Computed values

At the HSE12+SOC level, a thin (112̄0)-oriented layer of intermetallic MgZnIn (about 9 Å thick, with Tl for the outermost In) shows a workfunction of 4.16 eV. According to DFT-PBEsol, In2Al10P4Bi3As5 (space group P1) has a ρ of 4.539 g/cm^3, a mean NN distance of 2.458 Å, a unit-cell edge length a of 8.256 Å, a lattice parameter b of 9.208 Å, a unit-cell parameter c of 9.225 Å and an average nearest-neighbor distance around Bi (CN = 4) of 2.699 Å. At the hybrid DFT (HSE06) level, substitutional Sc on the Y site (Sc_Y) in M'-type yttrium orthotantalate (1 in 4) shows a calculated largest gap near EF of 5.920 eV and a calculated ε(lowest unoccupied) − ε(highest occupied) of 5.920 eV. Measurements on YTaO4 (P2/c) find an optical gap of 5.1 eV (at an unstated temperature, from absorption and luminescence, on a powder). According to hybrid DFT (HSE06), substitutional P on the Se site (P_Se) (site 2 of 5) in Cd6 Se5 Te3 Zn2 (space group P3m1) (1 in 15) has a calculated ε(lowest unoccupied) − ε(highest occupied) of 0.000 eV. According to PET-OMat-S (machine-learned potential), cobalt copper nickel phosphide (Co₄Cu₃NiP₄) (space group I4̄2m) has an E_form of -0.22 eV per atom. At the DFT (r2SCAN) level, the double perovskite Ca₂FeReO₆ (010) surface (11.1 Å film) (remark: doubtful) shows a workfunction of 4.38 eV. At the HISS level, the neutral Nb self-interstitial (Nbᵢ) in Ba3 Mg1 Nb1 O9 Ta1 (space group P3m1) (30-atom cell) shows a calculated largest gap near EF of 2.556 eV, a calculated ε(lowest unoccupied) − ε(highest occupied) of 1.533 eV, a total magnetic moment per cell of 3 μ_B and a largest single-site spin moment (m_max) of 1.449 μ_B. At the hybrid DFT (HSE06) level, a (010) slab of osmium bismuth selenide (OsBiSe) (space group P2₁/c) (12.8 Å film) shows a conduction band minimum below the vacuum level of 4.35 eV. According to r²SCAN+D3(BJ)-ATM, N substituting for O (next to 2 As and 1 Ru) in RuAsO4 (space group I41md) (1 in 16) has a DOS near EF (about ±0.4 eV) of 0.362 states/eV per atom. According to PBEsol+D3(BJ), substitutional In on the Ga site (In_Ga) (site 1 of 4) in Ga6 P5 Sb1 (space group Cm) (1 in 18) (remark: doubtful: it includes the strain energy of another functional's geometry) has an energy of substitution of 0.38 eV. According to DFT (LDA), a neutral Ga antisite on the Pd site (Ga_Pd) in intermetallic PdNi₃Ga₃Al (space group R3) (32-atom cell, from the pure elements) (remark: doubtful: it includes the strain energy of another functional's geometry) has an E_f of 1.36 eV. At the DFT (r2SCAN) level, W substituting for Ca in SrCaGaSi (space group Amm2) (1 in 7) shows a DOS near EF (about ±0.4 eV) of 0.484 states/eV per atom. At the r²SCAN+SOC level, a neutral Pd antisite on the Mo site (Pd_Mo) in intermetallic Hf₂MoPd (space group Fm3̄m) (32-atom cell, from the pure elements) (remark: doubtful: it includes the strain energy of another functional's geometry) shows an E_f of -0.91 eV. At the rSCAN level, a neutral Pd vacancy in PdBiS (space group P213) (24-atom cell, from the pure elements) (remark: doubtful: it includes the strain energy of another functional's geometry) shows an E_f of 1.13 eV. According to DFT (r2SCAN), a neutral Fe vacancy (V_Fe) in marcasite ferrous disulfide (24-atom cell) has an average outward relaxation of the first-neighbor shell around the defect of 0.058 Å and a maximum displacement of a host atom from its unrelaxed position of 0.085 Å. At the PET-MAD-S 1.6+D3(BJ) (machine-learned potential) level, substitutional Te on the As site (Te_As) in As2 Bi4 S3 (space group P3̄m1) (1 in 8) shows an energy of substitution of -0.22 eV.